When α-manganese molybdate(001) surface (outermost layer O, subsurface Mo, from the bulk band edges) is calculated with HSE06, the valence band maximum below the vacuum level is 7.60 eV.

When the (110) facet of cubic ZnTe (zinc telluride) (F-43m, no. 216) (outermost layer ZnTe, subsurface ZnTe, from the bulk band edges) is calculated with r2SCAN+rVV10, the valence band maximum below the vacuum level is 5.36 eV. Experimentally, the (110) surface of ZnTe (F-43m) has an ionisation energy of 5.76 eV ((110) face).

We ran HSE06 on orthorhombic Cu2SiSe3(100) surface (Cmc21, no. 36) (outermost layer CuSe, subsurface SiSe, from the bulk band edges) and found that its valence band maximum below the vacuum level is 5.36 eV.

When triclinic Sr2AgIrO6(001) surface (P-1, no. 2) (outermost layer Sr2O2, subsurface O and AgIrO2, from the bulk band edges) is calculated with HSE06, the valence band maximum below the vacuum level is 4.23 eV.

We ran r2SCAN+U on manganese aluminate spinel(110) surface (Fd-3m, no. 227) (outermost layer half a layer of Al, subsurface O, from the bulk band edges) and found that its valence band maximum below the vacuum level is 5.73 eV.

We ran r2SCAN on orthorhombic MgZn2O3(132) surface (Imm2, no. 44) (outermost layer MgZn2O3, subsurface MgZn2O3, from the bulk band edges) and found that its valence band maximum below the vacuum level is 5.97 eV.

We ran HSE06 on the (100) surface of CuSnIrS4 (Imma) (ending in S over CuIrS2, from the bulk band edges) and found that its valence band maximum below the vacuum level is 6.37 eV.

When tetragonal Zr3GeO8(001) surface (I-42m, no. 121) (outermost layer 2 O, subsurface ZrGe, from the bulk band edges) is calculated with HSE06, the valence band maximum below the vacuum level is 8.63 eV.

We ran HSE06 on monoclinic Ba2Pt3O8(111) surface (C2/m, no. 12) (outermost layer O, subsurface PtO, from the bulk band edges) and found that its valence band maximum below the vacuum level is 5.18 eV.

We ran HSE06 on monoclinic Ba2TeSe5(110) surface (Cm, no. 8) (outermost layer BaSe2, subsurface Te, from the bulk band edges) and found that its valence band maximum below the vacuum level is 4.62 eV.

When the (01-11) surface of Yb2O2(CN2) (P-3m1) (ending in O over N, from the bulk band edges) is calculated with HSE06, the valence band maximum below the vacuum level is 6.56 eV.

When the (121) facet of orthorhombic LuAlO3 (LuAP) (Imma, no. 74) (outermost layer 2 O, subsurface O, from the bulk band edges) is calculated with HSE06, the valence band maximum below the vacuum level is 7.83 eV.